Computed values

Compound  Space group  Case  observed  Method  Remark  Result
zinc-blende silver iodide  -  -  band gap = 2.8 eV (zincblende)  HSE06  -  calculated bandgap energy 2.51 eV
CoAg3  P-6m2, hexagonal  -  -  EAM (force field)  -  elastic stiffness coefficient c44 34.01 GPa; νH 0.346; longitudinal acoustic velocity (polycrystalline average) 4.163 km/s; shear sound speed (polycrystalline) 2.022 km/s; elastic Debye temperature θD 270.3 K
CdIn2GeO6  P-6m2, hexagonal  under 5 GPa pressure  -  MACE-MPA-0 (machine-learned potential)  -  V/N 13.1 Å3/atom
WSSe  P-6m2, hexagonal  under biaxial strain of -1.6% in the (0001) plane  WSSe (Janus 2H-type monolayer, P3m1): highest zone-centre phonon = 420 cm⁻¹ (monolayer, 298 K, Raman)  PBE+D3(BJ)  without LO-TO splitting  top zone-centre optical mode 436 cm⁻¹
Gd3CuSnS7  P6_3, hexagonal  -  -  PBE+U  -  maximum local spin moment 6.860 Bohr magnetons
wurtzite copper iodide  -  -  volume = 28.51 Å³/atom (diffraction)  PBEsol  -  V/N 26.5 Å3/atom
SrCaPbTiO6  I-4, tetragonal  under biaxial strain of -2.25% in the (001) plane  -  PBEsol  -  energy relative to the unstrained structure 10.67 meV atom⁻¹; average in-plane normal stress (+ tensile, − compressive) -6.176 GPa
Co4B3  C2/c, monoclinic  +3% biaxial strain parallel to (100), zero out-of-plane strain  -  PBE  -  mean density of states in a window of roughly ±0.4 eV centred on EF 0.976 states/eV per atom; spin polarization P close to the Fermi level -29.65 %; maximum local spin moment 0.422 Bohr magnetons; energy relative to the unstrained structure 23.74 meV atom⁻¹; average in-plane normal stress (+ tensile, − compressive) 14.05 GPa
ordered Zn0.5Hg0.5S0.5Te0.25Se0.25  Pm, monoclinic  under biaxial strain of -1% in the (001) plane  -  Stillinger-Weber (force field)  -  energy relative to the unstrained structure 1.870 meV atom⁻¹; average in-plane normal stress (+ tensile, − compressive) -1.179 GPa
1T-titanium ditelluride  -  under biaxial strain of +3% in the (0001) plane  unstrained TiTe2 (P-3m1): volume = 26.76 Å³/atom (diffraction)  r2SCAN+rVV10  -  V/N 28.3 Å3/atom
ordered Ba0.5Sr0.5ZrO3  I-42m, tetragonal  -  -  vdW-DF-cx  -  calculated direct band gap 3.517 eV
rock-salt quicklime  -  -  band gap = 7.03 eV  GW (G₀W₀@LDA)  -  calculated bandgap energy 6.17 eV
ordered Hg0.5Cd0.5S  Cm, monoclinic  -  -  PBE  doubtful: the gap is so narrow that the bands may be inverted  orientationally averaged effective hole mass (harmonic average) 0.127 m_e
NbRu2Al  Fm-3m  at 4.5 GPa  -  PBEsol  -  mean density of states in a window of roughly ±0.2 eV centred on EF 0.083 states/eV per atom; direction-averaged Drude plasma frequency 1.673 eV; direction-averaged ρλ 77.96 10⁻¹⁶ Ω m²
YScO3 (yttrium scandate)  P3m1, trigonal  under 4.5 GPa pressure  -  GW (G₀W₀@PBE)  -  calculated direct band gap 6.018 eV
InAlS3  R3c, rhombohedral  -  -  PBE  -  volumetric mass density 3.968 g/cm3; average nearest-neighbor distance 2.443 Å; lattice parameter along the a axis 6.367 Å; unit cell dimension c 17.02 Å; S-site bond length averaged over the 4 nearest neighbours 2.550 Å